In the lab, HfO3Pb (perovskite, Pbam) at ambient pressure shows a band gap of 3.4 eV (optical measurement). With HSE06@PBE, we obtain for cubic HfO$_3$Pb (under 8 GPa pressure) a theoretical direct band gap of 3.524 eV.
Calculations on InO$_7$ScSiTi in P1, No. 1 with LDA yield a theoretical direct band gap of 3.435 eV.